First-principles data

Hf3ZrRu2 in P4/mmm by r²SCAN => atomic volume 18.7 Å³ per atom
HgNbI6 in C2/m by r2SCAN+rVV10 => atomic volume 38.3 Å³ per atom
Rh2CoAl in Fm-3m by r²SCAN => atomic volume 13.0 Å³ per atom
SrCa3Ru2O8 in Iba2 by r²SCAN => atomic volume 12.8 Å³ per atom
Cs2O2 (cesium peroxide) in Immm by r2SCAN+rVV10 => atomic volume 25.4 Å³ per atom [measured: volume = 26.11 Å³/atom (diffraction)]
C22H24CuN14O6 in P-1 by r2SCAN+rVV10 => atomic volume 9.4 Å³ per atom
Sc6P5Se in C2/m by r²SCAN => atomic volume 19.0 Å³ per atom
C17H15BrO in C2 by r2SCAN+rVV10 => atomic volume 9.7 Å³ per atom